Calculated properties

When ScCuRhSi2 (space group I-4m2) is calculated with DFT-HSE06, the cell volume per atom is 14.9 Å^3/atom.
We ran DFT-PBEsol on SnMo4GeC2 (space group P-6m2) and found that its cell volume per atom is 13.7 Å^3/atom.
When AlP (aluminum monophosphide) (space group P42/mnm) is calculated with rSCAN, the cell volume per atom is 21.4 Å^3/atom.
When In3GaSb2As6 (space group P3m1) is calculated with DFT-PBEsol, the cell volume per atom is 28.1 Å^3/atom.
We ran SOGGA11 on titanium indium sulfide (Ti2InS) (space group R3m) and found that its cell volume per atom is 18.6 Å^3/atom.
We ran DFT (LDA) on Fe2Si (diiron silicide) (space group P-3m1) ((0001)-plane biaxial strain: -0.5%) and found that its cell volume per atom is 10.1 Å^3/atom.
When zirconium titanium oxide (ZrTi5O3) (space group P31m) is calculated with DFT-r2SCAN, the cell volume per atom is 12.8 Å^3/atom.
When CaMnF6 (space group R-3) (-4.5% uniaxial strain along [0001]) is calculated with DFT-HSE06 (remark: doubtful: two programs disagree under PBEsol), the cell volume per atom is 15.6 Å^3/atom.
We ran PET-OMat-S (machine-learned potential) on intermetallic IrAu2 (space group I4/mmm) and found that its cell volume per atom is 16.7 Å^3/atom.
We ran rVV10 on ZrTi2S3H3Br3 (space group Cm) and found that its cell volume per atom is 16.9 Å^3/atom.
When HfTiNb6 (space group Cmmm) is calculated with DFT-HSE06, the cell volume per atom is 18.2 Å^3/atom.
When RuPSe (space group P21/c) ((001)-plane biaxial strain: +1.5%) is calculated with DFT-HSE06, the cell volume per atom is 16.4 Å^3/atom.
When GaAg2BO4 (space group I-4) is calculated with DFT-HSE06, the cell volume per atom is 11.3 Å^3/atom.
When LaAgTe (space group P4/nmm) (+1.5% uniaxial strain along [100]) is calculated with vdW-DF2, the cell volume per atom is 33.1 Å^3/atom.
When In2Ag2SeS3 (space group C2) is calculated with DFT-HSE06, the cell volume per atom is 25.6 Å^3/atom.
We ran HSE03 on intermetallic Co2NiAl (space group P4/mmm) (uniaxial [110] strain of -2%) and found that its cell volume per atom is 11.6 Å^3/atom.
We ran DFT-HSE06 on orthorhombic tridymite (SiO2) (space group C2221) (+1.6% uniaxial strain along [100]) and found that its cell volume per atom is 15.9 Å^3/atom. Experiment gives unstrained SiO2 (C2221) a volume of 15.08 Å³/atom (diffraction).
When Ga5N2As3 (space group R3m) is calculated with PBE0+SOC, the cell volume per atom is 18.0 Å^3/atom.
We ran DFT-r2SCAN on NaBiF6 (sodium hexafluorobismuthate) (space group P312) and found that its cell volume per atom is 15.4 Å^3/atom. Experiment gives NaBiF6 (R-3) a volume of 16.36 Å³/atom (diffraction).
When manganese tin selenide (Mn2SnSe4) (space group Cmmm) is calculated with DFT-HSE06, the cell volume per atom is 23.4 Å^3/atom.
When SrSb2SnO6 (space group R3) is calculated with MACE-MPA-0 (machine-learned potential), the cell volume per atom is 18.1 Å^3/atom.
We ran DFT-PBEsol on intermetallic YNiZn4 (space group P-6m2) and found that its cell volume per atom is 15.4 Å^3/atom.
When SrBaS2O8 (space group R-3) (under 5 GPa) is calculated with r2SCAN+D3(BJ)+SOC, the cell volume per atom is 13.2 Å^3/atom.
We ran DFT-r2SCAN on RhSbO4 (space group Cmmm) and found that its cell volume per atom is 11.1 Å^3/atom.